Calculated properties

[r2SCAN+D3(BJ)+SOC] WMoS4 (P-3m1), +0.5% biaxial strain in the (0001) plane: calculated energy gap = 0.84 eV [expt.: unstrained WMoS4 (alloy, P63/mmc): band gap = 1.4 eV (photoluminescence at ambient conditions)]
[PBE] VCoSi (F-43m): calculated energy gap = 0.58 eV
[RPBE] SiC (P63mc): calculated energy gap = 2.03 eV [expt.: SiC (6H, P63mc): band gap = 2.9 eV (298 K)]
[LDA] ordered MoSe0.5Te1.5 (P3m1), +1.6% [0001] uniaxial strain, lateral dimensions fixed: calculated energy gap = 0.63 eV
[B3LYP] ordered Si0.875Ge0.125 (P-43m): calculated energy gap = 1.59 eV
[LAK] BiRuTi (P-62m), at a pressure of 2 GPa: calculated energy gap = 0.00 eV
[HSE06@PBE] K3Au3Sb2 (R-3m), -0.75% uniaxial strain along [0001]: calculated energy gap = 1.53 eV
[r2SCAN] VGaGe2 (R3m), keeping the InVGe2 lattice: calculated energy gap = 0.00 eV
[PBEsol] lithium selenate (Cmcm), keeping the Li2SO4 lattice: calculated energy gap = 3.65 eV
[rev-vdW-DF2] PdPtSe4 (P21/c) (remark: doubtful: the gap is so narrow that the bands may be crossed or inverted): calculated energy gap = 0.10 eV
[HSE06@PBE] Zn3CaO4 (Amm2), (010) plane strained biaxially by +2%: calculated energy gap = 2.71 eV
[HSE06] ScNaSe2O6 (Pnma), shear strain of +6.75% between the [010] and [100] directions: calculated energy gap = 5.29 eV [expt.: unstrained ScNaSe2O6 (Pnma): optical gap = 5.5 eV (298 K, UV-vis diffuse reflectance)]
[PBEsol] ZrTiO4 (P4/nbm): calculated energy gap = 2.88 eV [expt.: ZrTiO4 (alloy, Pbcn): band gap = 3.65 eV (diffuse reflectance at room temperature)]
[HSE06@PBE] HgCl2 (Pnma), on the lattice of PbCl2: calculated energy gap = 2.01 eV [expt.: unstrained HgCl2 (Pnma): band gap = 4.4 eV]
[HSE06@PBE] HgPNI2 (Amm2), at a pressure of 3 GPa: calculated energy gap = 1.50 eV
[PW91] Ge2Sn (P3m1), (0001) plane strained biaxially by -2.25%: calculated energy gap = 0.00 eV